Computed values

Crystal, Space group, Case, Theory, Volume per atom [Å3/atom], experiment
Nb3S2Te4, P3m1, at 4.5 GPa, rev-vdW-DF2, 22.4, -
InSb, P63/mmc, -, r2SCAN meta-GGA, 28.6, InSb (F-43m): volume 33.85 Å³/atom (diffraction)
Hf3Ti3CoSeS, P-6, -, DFT (PBEsol), 15.9, -
Rh3IrAl4, "P4/mmm, No. 123", at p = 2.5 GPa, HSE06 hybrid DFT, 13.0, -